Simulation summary

Crystal  Symmetry  System  expt.  Method  Remark  Result
Al2AuCuSe4  I-4, No. 82  at 4 GPa  -  hybrid DFT (HSE06)  -  ΔV/V0 -5.165 %
Fe2Co5Zn  I4/mmm  -  -  hybrid DFT (HSE06)  doubtful: it includes the strain energy of another functional's geometry  ΔEf -0.24 eV/atom
CrPt3Se8  C2/m  -  -  optB88-vdW  -  net spin moment 0.23 μ_B/atom
RuRh2In3  P4/mmm  -  -  MACE-MPA-0 (machine-learned potential)  -  C44 79.52 GPa; Poisson's ratio νH in the Hill approximation 0.316; vL (polycrystal) 4.615 km s⁻¹; transverse elastic wave velocity in the polycrystal 2.394 km s⁻¹; θD from the mean sound velocity 310.5 K
TiCd6O8  Fm-3m, No. 225  -  -  B1WC  -  calculated bandgap energy 1.44 eV
Cu4Ag3Pt  Pmm2, No. 25  -  -  DFT (PBEsol)  -  theoretical density 11.58 g cm⁻³; mean NN distance 2.616 angstrom; unit-cell parameter a 3.818 angstrom; lattice parameter b 3.929 angstrom; unit-cell edge length c 7.386 angstrom; Pt-site bond length averaged over the 12 nearest neighbours 2.710 angstrom
cubic double perovskite NbCrSr2O6  -  spins ferromagnetic  -  DFT (PBEsol)  -  volume per atom 12.1 Å3/atom
La5CSe4  I4, No. 79  -  -  hybrid DFT (HSE06)  -  average DOS within approximately ±0.2 eV of the Fermi level 0.410 states/eV per atom
TaBiO4  Cmc2_1, No. 36  -  TaBiO4 (Pnna): volume 13.72 Å³/atom (diffraction)  SevenNet-l3i5 (machine-learned potential)  -  volume per atom 14.6 Å3/atom
AgCu2In4  R-3m  -  -  hybrid DFT (HSE06)  -  average DOS within approximately ±0.2 eV of the Fermi level 0.328 states/eV per atom
YCrPd6  P4/mmm  -  -  DFT (LDA)  not the ground state  ΔEf -0.41 eV/atom
CdLi2STe  P3m1, No. 156  +3% biaxial strain in the (0001) plane  -  hybrid DFT (HSE06)  -  volume per atom 23.2 Å3/atom
GaFe  Pm-3m, No. 221  -  -  GAM  -  ΔEf -0.21 eV/atom
HfCr2N  Cm  -  -  DFT (PBEsol)  doubtful  ΔEf -0.49 eV/atom
hexagonal CdTe  -  -  CdTe (F-43m): electron mass 0.096 m_e (298 K, density-of-states)  DFT (LDA)  -  electron effective mass m* 0.06 m₀
ZnNi8  I4/mmm, No. 139  +1% uniaxial strain along [110]  -  DFT (r2SCAN)  -  net spin moment 0.51 μ_B/atom
dolomite CaMgC2O6  R-3  +1.6% uniaxial strain along [11-20], other dimensions held  -  DD-r2SCANH  -  calculated minimum direct band gap 10.28 eV
SnGeCSi5  P222  +1.5% uniaxial strain along [001]  -  DFT (r2SCAN)  -  average DOS within approximately ±0.2 eV of the Fermi level 0.109 states/eV per atom; ΔE vs. the undeformed cell 1.763 meV atom⁻¹; tension-positive uniaxial stress 2.010 GPa
ordered SnTe0.25S1.75  P3m1, No. 156  -  -  r2SCAN+D3(BJ)  -  unit-cell parameter a 7.429 angstrom; unit-cell edge length c 6.147 angstrom; theoretical density 4.673 g cm⁻³; mean NN distance 2.602 angstrom; shortest Te–X distance (X in the first shell) 2.851 angstrom; maximum first-shell bond length around tellurium 2.851 angstrom
Ir3Co3Cr2  Fmmm, No. 69  -  -  DFT (r2SCAN)  doubtful  net spin moment 0.04 μ_B/atom
Pb2CaS3  P-3m1, No. 164  on the lattice of CaSn2S3  -  DFT (r2SCAN)  -  Voigt–Reuss–Hill shear modulus 36.92 GPa; Hill Young's modulus EH 94.53 GPa; C11 116.0 GPa; C12 39.74 GPa; C13 56.96 GPa
Ru6Al5Si  Cmmm  -  -  DFT (PBEsol)  -  θD from the mean sound velocity 539.2 K
Cu4Ru5Nb3  Pmmm, No. 47  -  -  DFT (r2SCAN)  -  theoretical density 10.37 g cm⁻³; mean NN distance 2.629 angstrom; unit-cell parameter a 3.879 angstrom; lattice parameter b 3.984 angstrom; unit-cell edge length c 10.76 angstrom; Cu-site bond length averaged over the 12 nearest neighbours 2.701 angstrom
AgPd2Eu2  C2/c, No. 15  -  -  DFT (PBEsol)  -  ΔEf -0.60 eV/atom
BiHf2Sb3  Fmm2, No. 42  -  -  MACE-MPA-0 (machine-learned potential)  -  ΔEf -0.35 eV/atom
NiAu9Ta2  P4/mmm, No. 123  -  -  SevenNet-0 (machine-learned potential)  -  volume per atom 17.4 Å3/atom
TaHf2C2  R-3m  -  -  DFT (r2SCAN)  -  ΔEf -0.86 eV/atom
ordered Hf0.5Zr0.5Se1.75Te0.25  Pm, No. 6  -1.5% uniaxial strain along [100]  -  BEEF-vdW  -  calculated bandgap energy 0.00 eV
PdBa4  Pm-3m, No. 221  -  -  MACE-MPA-0 (machine-learned potential)  -  vL (polycrystal) 2.461 km s⁻¹; transverse elastic wave velocity in the polycrystal 1.308 km s⁻¹; θD from the mean sound velocity 115.1 K
MgZnNa4Si2Se8  Amm2  -  -  hybrid DFT (HSE06)  -  volume per atom 26.9 Å3/atom
Zn4CoRu3La2  P-4m2, No. 115  -  -  DFT (PBEsol)  -  ΔEf 0.02 eV/atom
MnZrGe  P-62m, No. 189  spins up-up-down  -  MS-PBEl  -  average DOS within approximately ±0.2 eV of the Fermi level 0.910 states/eV per atom; near-EF spin polarization 2.23 %; maximum local spin moment 3.296 μB